Computed values

## CuLi$_2$AgS$_2$ (space group No. 187)
PBEsol results
mean atomic volume: 15.6 Å^3/atom

## Mn$_5$TiO$_8$ (space group No. 12)
r2SCAN results
magnetic moment per atom: 0.41 μ_B/atom

## Ni$_5$PdFeMn (space group No. 38)
PET-OMat-S (machine-learned potential) results
formation energy per atom: -0.10 eV/atom

## SnPdTi (space group No. 216), on the lattice of HfPdSn
PET-MAD-S 1.6 (machine-learned potential) results
bulk modulus B$_0$: 89 GPa

## BiBaO$_2$Br (space group No. 107)
SCAN results
remark: doubtful: it includes the strain energy of another functional's geometry
formation energy per atom: -2.01 eV/atom

## NbV$_2$CN$_2$ (space group No. 71)
PET-MAD-S 1.6 (machine-learned potential) results
minimum optical phonon frequency ω$_{min}$ at the Γ point (imaginary modes negative): 24.44 cm-1

## Ni$_3$MnCo$_2$O$_8$ (space group No. 166)
PBE+U results
lattice parameter along the a axis: 5.855 Å
cell length c: 14.54 Å

## TiHfSi$_2$ (space group No. 11), +1% uniaxial strain along [010]
BLYP results
density of states N(E) averaged over approximately E$_F$ ± 0.2 eV: 0.262 states/eV per atom

## AlB$_5$P$_6$ (space group No. 187)
revPBE+D3(BJ) results
mean atomic volume: 15.6 Å^3/atom

## HSnPO$_3$, two-dimensional crystal
PBEsol results
remark: doubtful
average electron effective mass: 2.68 m_0

## V$_2$CoCdO$_7$ (space group No. 46)
PBE+U results
largest atomic spin magnetic moment: 2.730 μB

## cubic perovskite TiLaO$_3$, at 4 GPa
PBEsol results
remark: without LO-TO splitting
highest optical phonon frequency at Γ: 666 cm-1
experiment: TiLaO3 (Pnma) at ambient pressure: highest zone-centre phonon = 655 cm⁻¹ (300 K, polarized micro-Raman)

## GeSb2SeTe3, sheet, -1.2% biaxial strain in its plane
HSE06 results
remark: doubtful: the step to a band edge, which was taken from another method's bands, may not hold here
valence band maximum below the vacuum level: 5.14 eV

## IrCoAl4 (space group Cmmm), -0.75% uniaxial strain along [100]
AM05 results
density of states N(E) averaged over approximately E$_F$ ± 0.2 eV: 0.431 states/eV per atom

## gamma-CuTi, at 3 GPa
EAM (force field) results
minimum optical phonon frequency ω$_{min}$ at the Γ point (imaginary modes negative): 174.0 cm-1

## Pb$_4$ZrGe$_5$ (space group No. 82)
LDA results
remark: doubtful: the gap is so narrow that the bands may be inverted
hole eff. mass (directional harmonic avg.): 0.716 m_0

## SnGeBi4Se8, sheet, +1.2% biaxial strain in its plane
PBEsol results
ΔE vs. the undeformed cell: 1.944 meV per atom
mean normal membrane stress (tension positive): 1.327 N/m

## SnFe$_3$Mn$_3$Ge (space group No. 187), at 5 GPa
CHGNet 0.3.0 (machine-learned potential) results
mean atomic volume: 12.2 Å^3/atom

## AgMnP (space group No. 189)
MACE-MPA-0 (machine-learned potential) results
remark: not the ground state
formation energy per atom: 0.11 eV/atom

## BiTlBr$_4$ (space group No. 65)
HSE06@PBE results
computed energy band gap: 1.84 eV

## Co2NBr (space group P-4m2)
PBEsol results
mean atomic volume: 13.6 Å^3/atom

## Al$_2$ScLaO$_6$ (space group No. 123), on the lattice of LaYAl2O6
LDA results
average electron effective mass: 0.75 m_0

## diamond-cubic Ge (space group No. 227)
LDA results
isotropic Poisson ratio (VRH): 0.215
empirically estimated Vickers hardness: 7.622 GPa
longitudinal acoustic velocity (polycrystalline average): 5.064 km s⁻¹
isotropic aggregate V$_S$: 3.052 km s⁻¹
Debye temperature (elastic): 357.2 K
experiment: Poisson's ratio = 0.28, Knoop hardness = 7.65 GPa, longitudinal speed of sound = 5.32 km/s, transverse speed of sound = 3.1 km/s (293 K), Debye temperature = 370 K (diamond structure, approximate value)

## Zn$_2$SrN$_2$ (space group No. 10), +1.6% uniaxial strain along [100], other dimensions held
LAK results
density of states N(E) averaged over approximately E$_F$ ± 0.2 eV: 0.154 states/eV per atom

## TiKS$_2$ (space group No. 166), +3% biaxial strain in the (11-20) plane
PBE results
computed energy band gap: 0.00 eV

## gray antimony (Sb), +2% biaxial strain in the (0001) plane
CHGNet 0.3.0 (machine-learned potential) results
ΔE vs. the undeformed cell: 0.150 meV per atom
avg. in-plane stress (+ = tension): 0.048 GPa

## VTiO$_3$ (space group No. 161), -0.8% biaxial strain in the (11-20) plane
PBE results
mean atomic volume: 10.5 Å^3/atom

## Ruddlesden-Popper ZrBa$_2$O$_4$
GW (G₀W₀@PBE) results
computed E$_g$ (direct): 4.807 eV

## Cu$_4$CdMgSi$_2$Se$_8$ (space group No. 6), +2% biaxial strain in the (001) plane, other dimensions held
PBEsol results
hole eff. mass (directional harmonic avg.): 0.241 m_0
ΔE vs. the undeformed cell: 8.008 meV per atom
avg. in-plane stress (+ = tension): 2.891 GPa

## w-BN (space group No. 186), -3% biaxial strain in the (10-10) plane, other dimensions held
AM05 results
computed E$_g$ (direct): 7.904 eV
experiment: BN (hexagonal (layered), P63/mmc): smallest direct gap = 6.42 eV (film, 300 K, photocurrent excitation spectroscopy)

## MoSr$_2$O$_4$ (space group No. 139), on the lattice of Sr2MnO4
PBEsol results
density of states N(E) averaged over approximately E$_F$ ± 0.4 eV: 0.288 states/eV per atom

## rock-salt LaAs (space group Fm-3m), -1.5% biaxial strain in the (110) plane
PET-MAD-S 1.6 (machine-learned potential) results
ΔE vs. the undeformed cell: 5.626 meV per atom
avg. in-plane stress (+ = tension): -2.081 GPa